{"formula": "Ta2N2PCl", "sg": "Pc", "case": "(010) in-plane biaxial strain of +1%", "xc": "DFT-PBE", "cell length a [Å]": 6.071, "b-axis length [Å]": 5.304, "unit-cell parameter c [Å]": 5.619, "calculated density [g/cm³]": 8.568, "average distance from each atom to its closest neighbor [Å]": 2.227, "minimum first-shell coordination distance d_min of P [Å]": 2.535}
{"formula": "SnGeSi", "sg": "P-3m1", "xc": "DFT-PBEsol", "cell length a [Å]": 4.151, "unit-cell parameter c [Å]": 10.23, "calculated density [g/cm³]": 4.773, "average distance from each atom to its closest neighbor [Å]": 2.466, "minimum first-shell coordination distance d_min of Sn [Å]": 2.586, "longest Sn–X distance (X = first-shell neighbor) [Å]": 2.806}
{"formula": "AgCu4NiSn2", "sg": "R3m", "xc": "DFT-PBEsol", "cell length a [Å]": 4.325, "unit-cell parameter c [Å]": 21.31, "calculated density [g/cm³]": 9.498, "average distance from each atom to its closest neighbor [Å]": 2.571}
{"formula": "SnGe2Si3N8", "sg": "Pm", "xc": "DFT-PBEsol", "cell length a [Å]": 7.790, "b-axis length [Å]": 3.045, "unit-cell parameter c [Å]": 7.923, "calculated density [g/cm³]": 4.597, "average distance from each atom to its closest neighbor [Å]": 1.783, "interaxial angle β in the conventional cell [°]": 117.8}
{"formula": "WMoSe2Te2", "sg": "Pm", "case": "uniaxial [100] strain of +1%", "xc": "rev-vdW-DF2", "cell length a [Å]": 6.139, "b-axis length [Å]": 3.392, "unit-cell parameter c [Å]": 13.55, "calculated density [g/cm³]": 8.161, "average distance from each atom to its closest neighbor [Å]": 2.645, "minimum first-shell coordination distance d_min of Se [Å]": 2.537}
{"formula": "Ge5Si3", "sg": "Cm", "case": "(001) in-plane biaxial strain of -1.5%", "xc": "DFT-PBE", "cell length a [Å]": 26.75, "b-axis length [Å]": 3.923, "unit-cell parameter c [Å]": 6.922, "calculated density [g/cm³]": 4.219, "average distance from each atom to its closest neighbor [Å]": 2.408, "minimum first-shell coordination distance d_min of Ge [Å]": 2.400}
{"formula": "CoNi2Al2", "sg": "Imm2", "xc": "DFT-PBE", "cell length a [Å]": 2.675, "b-axis length [Å]": 3.524, "unit-cell parameter c [Å]": 12.77, "calculated density [g/cm³]": 6.353, "average distance from each atom to its closest neighbor [Å]": 2.417}
{"formula": "VSi", "sg": "Cmmm", "xc": "DFT-PBE", "cell length a [Å]": 3.270, "b-axis length [Å]": 4.264, "unit-cell parameter c [Å]": 3.731, "calculated density [g/cm³]": 5.044, "average distance from each atom to its closest neighbor [Å]": 2.481, "minimum pair distance r_min around V sites [Å]": 2.481}
{"formula": "orthorhombic Ni2Si", "case": "(001) in-plane biaxial strain of +3%", "xc": "DFT-PBEsol", "cell length a [Å]": 5.062, "b-axis length [Å]": 3.811, "unit-cell parameter c [Å]": 6.831, "calculated density [g/cm³]": 7.331, "average distance from each atom to its closest neighbor [Å]": 2.285, "minimum first-shell coordination distance d_min of Si [Å]": 2.256, "experimental value": "Ni2Si (Pnma): a = 5.009 Å (powder, X-ray diffraction, on the paper's own axes); unstrained Ni2Si (orthorhombic, Pnma): density = 7.4 g/cm³ (298 K)"}
{"formula": "HfZrSiGeO8", "sg": "I-4m2", "case": "(001) in-plane biaxial strain of +2.4%", "xc": "DFT-PBE", "cell length a [Å]": 6.875, "unit-cell parameter c [Å]": 6.078, "calculated density [g/cm³]": 5.762, "average distance from each atom to its closest neighbor [Å]": 1.791, "minimum first-shell coordination distance d_min of O [Å]": 1.652, "longest O–X distance (X = first-shell neighbor) [Å]": 1.764}
{"formula": "AlPO4", "sg": "I-4", "case": "+2% biaxial strain in the (001) plane", "xc": "DFT-r2SCAN", "cell length a [Å]": 5.097, "unit-cell parameter c [Å]": 7.323, "calculated density [g/cm³]": 2.129, "average distance from each atom to its closest neighbor [Å]": 1.562, "minimum first-shell coordination distance d_min of O [Å]": 1.527, "longest O–X distance (X = first-shell neighbor) [Å]": 1.527, "experimental value": "unstrained AlPO4 (I-4): a = 4.85, c = 6.6 Å (diffraction); unstrained AlPO4 (hexagonal, P3121): density = 2.59 g/cm³ (298 K)"}
{"formula": "spinel HgAl2S4", "xc": "DFT-PBE", "cell length a [Å]": 10.40, "calculated density [g/cm³]": 4.524, "average distance from each atom to its closest neighbor [Å]": 2.461, "experimental value": "a = 10.28 Å (spinel, metastable high-pressure phase), density = 4.68 g/cm³ (spinel, metastable high-pressure phase, X-ray density)"}